Compound, Space group, Case, Method, Remark, Result, measured
(11-20)-oriented PtCoO2 delafossite surface, -, 4.2 Å slab, PBE+U, -, work function Φ 4.52 eV, -
galena (lead monosulfide), -, "(110) surface, 10.6 Å slab", HSE06, -, theoretical smallest valence-to-conduction band gap at the same k-point 0.512 eV, "bulk PbS (rocksalt, Fm-3m): smallest direct gap 0.41 eV (300 K)"
(100)-oriented titanium monosilicide surface, #65, 9.1 Å slab, WC, -, theoretical band gap 0.00 eV, "bulk TiSi (Pnma): band gap 0 eV (metallic, no gap)"
alpha-SnSe, Pnma, -, r2SCAN+rVV10, -, theoretical smallest valence-to-conduction band gap at the same k-point 0.921 eV, "smallest direct gap 1.07 eV (orthorhombic (GeS-type, Pnma), single crystal, 20 K, photoreflectance)"
HfGe3Si4O16, #1, -, PBE, doubtful: it includes the strain energy of another functional's geometry, ΔHf -2.31 eV/atom, -
wurtzite CdTe, P63mc, "(10-10) surface, 15.7 Å film", PBEsol, doubtful: it includes the strain energy of another functional's geometry, surface energy per unit area 0.23 J/m^2, -
PdNi2Si6, #69, -, PBEsol, -, theoretical band gap 0.00 eV, -
PtCuAl3, #164, "neutral interstitial copper, cell size N_atoms = 30", PBE, -, maximum host-atom displacement Δr_max 0.069 Å, -
(100)-oriented W2Mo3 surface, #12, 12.9 Å slab, PBE, -, mean NN distance 2.638 Å; separation of the film's two opposite outermost atomic planes 11.29 Å; shortest interatomic distance 2.534 Å, -
(11-20)-oriented Pb2STe surface, #156, 6.5 Å slab, PBE, -, IP 4.55 eV, -
Mn2AsPO8, #38, -, MACE-MPA-0 (machine-learned potential), -, highest zone-center phonon frequency of the computed cell 920.9 cm⁻¹, -
MoSSe, #44, -, optB88-vdW, -, hole effective mass (harmonic mean over directions) 0.824 m_e, -
MnBi2Se2Te2, #166, -, MACE-MPA-0+D3(BJ) (machine-learned potential), without LO-TO splitting, maximum zone-center phonon frequency (no LO-TO splitting) 177 cm⁻¹, -
Ga4Al2Sb3N3, Pm, -, PBEsol, -, ΔHf -0.28 eV/atom, -
(010)-oriented TiNbO4 surface, #65, 6.8 Å slab, CHGNet 0.3.0 (machine-learned potential), -, surface energy per unit area 0.31 J/m^2, -
CoNi3Si8, #221, "neutral interstitial nickel, 24-atom cell, chemical potentials of the pure elements", PBE, doubtful: it includes the strain energy of another functional's geometry, E_form 1.00 eV, -
(100)-oriented Fe4Co surface, #12, 10.4 Å slab, r2SCAN, doubtful: it includes the strain energy of another functional's geometry, surface energy per unit area 3.44 J/m^2, -
(100)-oriented barium monosilicide surface, #63, 5.0 Å slab, r2SCAN+D3(BJ), -, "near-Fermi-level density of states (DOS, window half-width ≈ 0.2 eV) 1.106 states/eV per atom", -
Na2CuW2O8, #2, -, SevenNet-0 (machine-learned potential), -, θD from elastic constants 295.0 K, -
(11-20)-oriented Zn2SeTe surface, #156, 4.1 Å slab, PBEsol, -, IP 5.79 eV, -
Cs2KTeH, P4/mmm, -, PBEsol, -, density ρ 3.983 g/cm^3; mean NN distance 3.035 Å; average distance d_avg from K to the 2 nearest atoms 2.728 Å; average distance d_avg from Cs to the 2 nearest atoms 2.878 Å, -
(0001)-oriented hcp elemental rhodium surface, #194, 13.2 Å slab, PBE, -, work function Φ 5.19 eV, Rh (Fm-3m): work function 4.98 eV (thermionic emission)
WSSe, #44, -, rev-vdW-DF2, -, average volume per atom 19.6 A^3/atom, -
Ta2NbCN2, #38, -, PBE, -, "near-Fermi-level density of states (DOS, window half-width ≈ 0.2 eV) 0.238 states/eV per atom", -
Ag3As, P63/mmc, "(0001) surface, 4.8 Å film", r2SCAN, doubtful: it includes the strain energy of another functional's geometry, surface energy per unit area 0.71 J/m^2, -
Ti2Pt3Se10, #164, "neutral platinum antisite on the titanium site, 45-atom cell, chemical potentials of the pure elements", PBE+D3(BJ), -, E_form 2.76 eV, -
(11-20)-oriented InGaN2 surface, #156, 10.1 Å slab, AM05, -, theoretical smallest valence-to-conduction band gap at the same k-point 0.806 eV, "In0.5Ga0.5N (alloy, wurtzite, P63mc): band gap 1.75 eV (film, 295 K, optical absorption)"
Ti2GeSi3, P2/c, "(001) surface, 6.4 Å film", PBEsol, -, work function Φ 4.01 eV, -
(110)-oriented AuPt surface, #123, 7.9 Å slab, AM05, -, "near-Fermi-level density of states (DOS, window half-width ≈ 0.2 eV) 1.516 states/eV per atom", -
hexagonal La2O3, P-3m1, "(0001) surface, 18.1 Å film", PBEsol, -, IP 5.52 eV, -
Ta4NbC5, R-3m, "W substituting for Ta (site 1 of 2), 25% W", PBEsol, -, "near-Fermi-level density of states (DOS, window half-width ≈ 0.4 eV) 0.360 states/eV per atom", -
(10-10)-oriented WCu5 surface, #182, 7.7 Å slab, SCAN, doubtful: it includes the strain energy of another functional's geometry, surface energy per unit area 2.27 J/m^2, -